Computed values

monoclinic C24H12 [P21/c], at p = 3 GPa / HSE06+D3(BJ) (remark: without LO-TO splitting) / maximum zone-center phonon frequency (no LO-TO splitting): 3287 1/cm
KIBr2 [R-3m] / PET-OMat-S (machine-learned potential) (remark: without LO-TO splitting) / maximum zone-center phonon frequency (no LO-TO splitting): 156 1/cm
cinnabar-type HgSe [P3221], at 0.5 GPa / LDA (remark: without LO-TO splitting) / maximum zone-center phonon frequency (no LO-TO splitting): 210 1/cm; vs measured: HgSe (F-43m) at ambient pressure: highest zone-centre phonon 133 cm⁻¹ (90 K, Raman scattering)
rhombohedral CuHfF6 [R-3] / MACE-MPA-0 (machine-learned potential) (remark: without LO-TO splitting) / maximum zone-center phonon frequency (no LO-TO splitting): 608 1/cm
Te2I [C2/m] / r2SCAN+D3(BJ) (remark: without LO-TO splitting) / maximum zone-center phonon frequency (no LO-TO splitting): 178 1/cm
Sr2La2CoW2O12 [R-3m] / PET-OMat-S (machine-learned potential) (remark: without LO-TO splitting) / maximum zone-center phonon frequency (no LO-TO splitting): 824 1/cm
cubic Re4Fe7RhSi4 [P-43m] / r2SCAN (remark: without LO-TO splitting) / maximum zone-center phonon frequency (no LO-TO splitting): 337 1/cm
tetragonal RuPtNi2Ge2 [P4mm] / SevenNet-0 (machine-learned potential) (remark: without LO-TO splitting) / maximum zone-center phonon frequency (no LO-TO splitting): 297 1/cm